Simulation summary

SrAu2SiTe3Se [P1] by r2SCAN -> electron effective mass 0.47 m_e
Ba2 Sr2 Zn1, thin film exposing the (001) face, around 13 Å in thickness, indices relative to the ordered structure's axes by HSE06 -> work function 2.59 eV
Mn1 P1 Pd1 [P4/nmm], V_P (q = 0), 24-site supercell by r2SCAN -> mean outward shift of the defect site's first shell of neighbours -0.026 Å, largest shift of a host atom 0.042 Å
Ti4Cu2O [Fd-3m] by LDA -> density of states within about 0.4 eV of the Fermi level 0.974 states/eV per atom, spin polarisation near the Fermi level -0.79 %, largest spin moment on one atom 0.052 μB
orthorhombic LaTiO3 [Pnma] by r2SCAN -> lattice constant a 5.603 Å, lattice constant b 7.893 Å, lattice constant c 5.555 Å [lab value: a = 5.607, b = 7.918, c = 5.625 Å (orthorhombic GdFeO3-type perovskite, 298 K, Pnma setting, diffraction, on the paper's own axes)]
Au2 Ba1 Bi1 Sb1(100) surface [P4/nmm], 7.4-Å-thick slab by r²SCAN+rVV10 (remark: doubtful: it includes the strain energy of another functional's geometry) -> surface energy 0.66 J/m2
GaAlN2 [Cm], Si substituting for Ga (site 1 of 2), 25% Si by PBEsol -> calculated widest gap near the Fermi level 2.943 eV, calculated gap between filled and empty levels 0.000 eV
Ba3 Hf2 O7 [I4/mmm] by HSE06 -> calculated band gap 5.16 eV
Ge1 Hf1 Mo1(100) surface [Pnma], 13.9-Å-thick slab by r2SCAN -> density of states within about 0.2 eV of the Fermi level 0.501 states/eV per atom
Ni2 Si6 Ti1 [P-3m1] by HSEsol -> density of states within about 0.2 eV of the Fermi level 0.297 states/eV per atom
m-lanthanum vanadate, Hf_V, 1 in every 4 substituted by GAM -> substitution energy 0.70 eV
Au8 Hf3 Sc3 [Amm2] by HSE06 -> calculated band gap 0.00 eV
O4 Sr2 Ta1 [I4/mmm] by r2SCAN -> calculated band gap 0.00 eV
ordered Mg0.25Cd0.5Hg0.25Te, thin film exposing the (11-20) face, roughly 9 Å in thickness, outermost Te sites occupied by Se by HSEsol -> calculated smallest direct gap 1.817 eV
Pt1 Ru1 W2 [I4/mmm] by PBEsol -> density of states within about 0.4 eV of the Fermi level 0.502 states/eV per atom
As1 Sc2 Se1(11-20) surface [R-3m], 7.6-Å-thick slab by HSE06 -> density of states within about 0.2 eV of the Fermi level 0.475 states/eV per atom